DFT results

SiC (silicon carbide) [P63/mmc] by LDA → cell volume per atom 8.1 Å³ per atom [measured: SiC (24-layer polytype, R3m): volume = 10.37 Å³/atom (diffraction)]
Hg2GeO4 [Fddd] by PBE+D3(BJ) → cell volume per atom 15.0 Å³ per atom [measured: volume = 14.35 Å³/atom (diffraction)]
Al3 As2 In1 P2 [C2] by PET-OMAD-S (machine-learned potential) → cell volume per atom 22.8 Å³ per atom
Zn4TeO3 [P-43m] by MACE-MPA-0 (machine-learned potential) → cell volume per atom 15.4 Å³ per atom